| Formula | Symmetry | Case | Functional | Remark | Result | observed |
|---|---|---|---|---|---|---|
| Ti3NbZn2 | P4/mmm | - | PET-OMat-S (machine-learned potential) | - | lowest zone-center optical phonon frequency (negative if imaginary) 108.0 cm-1 | - |
| La4N2S3 | C2/c | under uniaxial strain of +3% in the [010] direction | r2SCAN | without LO-TO splitting | ω_max(Γ) 533 cm-1 | - |
| MnCoNiZn | F-43m | - | r2SCAN | - | average volume per atom 11.7 Å³ per atom | - |
| CuS | P6_3mc | +1.2% (0001) biaxial strain | HSE06 | - | average volume per atom 17.6 Å³ per atom | unstrained CuS (P63/mmc): volume = 17.01 Å³/atom (diffraction) |
| Ca3CuAl3Sn2 | P-62m | - | PBEsol | - | resistivity ρ at 300 K 33.9 μΩ·cm | - |
| In5GaAs4Sb2 | C222 | - | PBEsol | - | transverse sound velocity vt of the polycrystalline aggregate 2.099 km s⁻¹; θD from the mean sound velocity 226.5 K | - |
| BeHgZn2S4 | R3m | under uniaxial strain of -1.5% in the [1-100] direction | PET-OMAD-S+D3(BJ) (machine-learned potential) | - | average volume per atom 18.6 Å³ per atom | - |
| Sc4NbTe4 | C2/m | - | PBEsol | - | lowest zone-center optical phonon frequency (negative if imaginary) 59.99 cm-1 | - |
| Ti2CuAg3 | P-6m2 | +0.75% (11-20) biaxial strain | r2SCAN | - | average volume per atom 16.1 Å³ per atom | - |
| ScIr2Ga | Fm-3m | -2% (110) biaxial strain | r2SCAN | - | average DOS within approximately ±0.2 eV of the Fermi level 0.096 states/eV per atom; energy relative to the unstrained structure 15.71 meV per atom; average of the two in-plane principal stresses (tension taken as positive) -8.790 GPa | - |
| Ca2CN2F2 | P-3m1 | - | PET-MAD-S 1.6 (machine-learned potential) | - | G_VRH 20.56 GPa; Young's modulus E in the Hill approximation 56.63 GPa; C11 105.7 GPa; C12 49.18 GPa; C13 60.77 GPa; C33 154.1 GPa | - |
| 3C-SiC | - | - | GFN1-xTB (tight binding) | - | E − E(P63mc) -21.27 meV per atom | - |
| Mg2Hg2Se3Te | R3m | +2% (11-20) biaxial strain | r2SCAN | - | a 4.435 angstrom; unit-cell edge length c 43.39 angstrom; D_calc 5.597 g/cm^3; mean nearest-neighbour distance 2.649 angstrom; minimum first-shell coordination distance d_min of Se 2.601 angstrom; distance from Se to its farthest first-shell neighbor 2.715 angstrom | - |
| In3Al2P2As3 | R3m | - | MACE-MPA-0 (machine-learned potential) | - | formation energy -0.31 eV atom⁻¹ | - |
| ScZrN2 | P4/mmm | under uniaxial strain of -0.5% in the [110] direction | r2SCAN | - | a 3.206 angstrom; unit-cell edge length c 4.537 angstrom; D_calc 5.848 g/cm^3; mean nearest-neighbour distance 2.260 angstrom; minimum first-shell coordination distance d_min of N 2.260 angstrom; distance from N to its farthest first-shell neighbor 2.273 angstrom | - |
| Cd2Hg3S3Se2 | Imm2 | +1.2% (001) biaxial strain | HSE12s | - | theoretical min. direct gap 0.832 eV; energy relative to the unstrained structure 1.167 meV per atom; average of the two in-plane principal stresses (tension taken as positive) 0.573 GPa | - |
| SrYScTe4 | P2/m | +0.8% (001) biaxial strain | HSE06 | - | lowest zone-center optical phonon frequency (negative if imaginary) 47.80 cm-1 | - |
| CaAl2S4 | I422 | - | LDA | without LO-TO splitting | ω_max(Γ) 515 cm-1 | - |
| TaNi2Al | Fm-3m | +0.5% (001) biaxial strain | PET-MAD-S 1.6 (machine-learned potential) | - | average volume per atom 13.0 Å³ per atom | - |
| cubic AuCaBi | - | - | r2SCAN | - | lowest zone-center optical phonon frequency (negative if imaginary) 85.20 cm-1 | - |
| Na2Ga2S3Se | R3m | - | r2SCAN+D3(BJ) | - | D_calc 2.960 g/cm^3; mean nearest-neighbour distance 2.485 angstrom; a 3.789 angstrom; unit-cell edge length c 48.79 angstrom; mean Na-site bond distance (CN = 4) 2.804 angstrom | - |
| La2PtSi3 | C2 | - | OFR2 | - | average DOS within approximately ±0.4 eV of the Fermi level 0.477 states/eV per atom | - |
| GeBiTe3 | R-3 | keeping the SiBiTe3 lattice | rVV10 | - | lowest zone-center optical phonon frequency (negative if imaginary) 26.35 cm-1 | - |
| Cd3Zn4Se7 | R3 | - | Stillinger-Weber (force field) | - | G_VRH 30.02 GPa; Young's modulus E in the Hill approximation 77.43 GPa; C11 104.3 GPa; C12 41.61 GPa; C13 38.40 GPa; C33 106.6 GPa | - |